Simulation summary

Within r2SCAN+rVV10, Lu₂S₃ (lutetium sesquisulfide) (R3̄m) (+1% biaxial strain in the (0001) plane) is found to have a theoretical bandgap of 2.57 eV. As measured, unstrained Lu2S3 (R-3c) has a band gap of 3.2 eV.
Within LDA, TaSi₄C₅ (P3m1) is found to have a theoretical bandgap of 0.00 eV.
Within GGA-PBEsol, ZnAu₅Sr (I4̄m2) (at 5 GPa) is found to have a theoretical bandgap of 0.00 eV.
Within GW (G₀W₀@PBE), PtRu (P4/mmm) (+2.25% shear strain between [001] and [100]) is found to have a theoretical bandgap of 0.00 eV.